Computed values

When orthorhombic SiS2 (space group Ibam) is calculated with r2SCAN+D3(BJ), the volume is 24 Å³ per atom. In the lab, SiS2 (Ibam) shows a volume of 24.96 Å³/atom (diffraction).

We ran MACE-MPA-0+D3(BJ) (machine-learned potential) on Sn<sub>4</sub>S<sub>5</sub>Se<sub>3</sub> (space group P3m1, trigonal) and found that its elastic constant C44 is 9.76 GPa and its Poisson's ratio (Hill average) is 0.253.

We ran AM05 on PtNi<sub>3</sub> (space group C2/m, monoclinic) (spins ferromagnetic) and found that its energy of formation is 0.0 eV per atom.

We ran DFT (PBEsol) on HfSi<sub>5</sub>C<sub>5</sub>Sn (space group P3m1, trigonal) (at 10 GPa) (remark: doubtful) and found that its density of states within about 0.4 eV of the Fermi level is 0.201 states/eV per atom.

We ran DFT (PBE) on CrF2 (space group P21/c) (+1.5% uniaxial strain along [100]) and found that its net moment is 1.3 μB per atom.

When an atomically thin sheet of AuC<sub>12</sub> is calculated with DFT (PBEsol), the mean distance to the nearest neighbour is 1.566 Å, the height between the outermost atoms is 6.106 Å, the lattice constant a is 4.252 Å and the mean distance from the Au site to its 30 nearest neighbours is 3.863 Å.

When GaIn<sub>3</sub>O<sub>6</sub> (space group Pm, monoclinic) is calculated with DFT (PBEsol), the shortest distance from O to its first shell of neighbours is 1.852 Å and the longest distance from O to its first shell of neighbours is 2.287 Å.

We ran DFT (r2SCAN) on BaMgGe (space group F-43m) (remark: without LO-TO splitting) and found that its top optical phonon is 167 cm⁻¹.

We ran DFT (PBE) on Ca4PTaS8 (space group C2/m) and found that its mean distance from the Ta site to its 6 nearest neighbours is 2.422 Å.

We ran DFT (PBEsol) on SnGe<sub>7</sub>Si<sub>4</sub> (space group P3m1, trigonal) and found that its energy of formation is 0.1 eV per atom.

When MgSiO<sub>3</sub> ilmenite (-1% uniaxial strain along [0001]) is calculated with r2SCAN+rVV10, the energy relative to the unstrained cell is 0.981 meV/atom and the uniaxial stress, positive in tension is -3.626 GPa.

When LiScSTe (space group Pmm2) is calculated with DFT (PBE) (remark: doubtful), the shear modulus (Hill average) is 29.48 GPa, the Young's modulus (Hill average) is 73.86 GPa, the Poisson's ratio (Hill average) is 0.253, the longitudinal speed of sound in a polycrystal is 4.796 km/s, the transverse speed of sound in a polycrystal is 2.759 km/s and the elastic Debye temperature is 322.3 K.

When Li<sub>2</sub>TaPO<sub>6</sub> (space group R3, rhombohedral) is calculated with revPBE, the computed band gap is 3.6 eV.

When Sc<sub>3</sub>NiSi<sub>3</sub> (space group C2/m, monoclinic) (-4.5% biaxial strain in the (001) plane) is calculated with BLYP, the volume is 17 Å³ per atom.

When MoSnS<sub>4</sub> (space group C2/m, monoclinic) is calculated with DFT (PBE) (remark: doubtful: it includes the strain energy of another functional's geometry), the energy of formation is -0.4 eV per atom.

We ran DFT-LDA on a sheet of BiSbS3 (-0.75% uniaxial strain in its plane, at right angles to a shortest lattice vector) (remark: doubtful) and found that its ionization potential is 6.0 eV.